LDA run on Cs₂AgCrCl₆ (P-3m1), -1% axial strain in the [11-20] direction finished: cell volume per atom = 25 A^3/atom
HSE06 run on Ga₄SeTe₅ (Cm), pressurized to 4 GPa finished: theoretical VBM–CBM gap = 0.0 eV
HSE06@PBE run on YLuAl₂O₆ (P-3m1) finished: theoretical VBM–CBM gap = 5.4 eV
LDA run on copper gallium sulfide (I-42d), using the CuInS₂ cell parameters finished: theoretical VBM–CBM gap = 0.0 eV [experiment: unstrained CuGaS2 (I-42d): band gap 2.35 eV (powder, 295 K, diffuse reflectance)]
PBEsol run on B20 CoSi (P213) finished: cell volume per atom = 11 A^3/atom
PBE0@PBE run on PbSi₂C₃ (Imm2), ε = +2.4% along [010], all other strain components zero finished: theoretical lowest direct band-gap energy E_dir = 1.885 eV
PBE run on hexagonal Ta5Si3 (P63/mcm), +2% biaxial strain in the (0001) plane, other dimensions held finished: average distance from each atom to its closest neighbor = 2.645 angstrom, shortest bond length from Si to its first coordination sphere = 2.648 angstrom, d_max from Si to its first coordination shell = 3.100 angstrom
SevenNet-l3i5 (machine-learned potential) run on ThCN (C2/m), (100) biaxial strain, ε = -1% finished: strain energy Es = 1.533 meV per atom, mean in-plane normal stress in the tension-positive convention = -1.435 GPa
PET-OMat-S (machine-learned potential) run on MoRuN (I-4m2) finished: cell volume per atom = 12 A^3/atom
PBEsol run on Al₂PSb (R3m) finished: Voigt–Reuss–Hill shear modulus = 35.34 GPa, E_Hill = 89.90 GPa, elastic stiffness constant C11 = 117.8 GPa, elastic stiffness constant C12 = 40.66 GPa, elastic stiffness constant C13 = 35.61 GPa
LDA run on vanadium(V) oxide (I4/mmm), pressurized to 1.5 GPa finished: density of states N(E) averaged over approximately EF ± 0.2 eV = 0.327 states/eV per atom
r2SCAN run on CrPtS4 (P2/m) (remark: doubtful: it includes the strain energy of another functional's geometry) finished: ΔEf = -0.6 eV atom⁻¹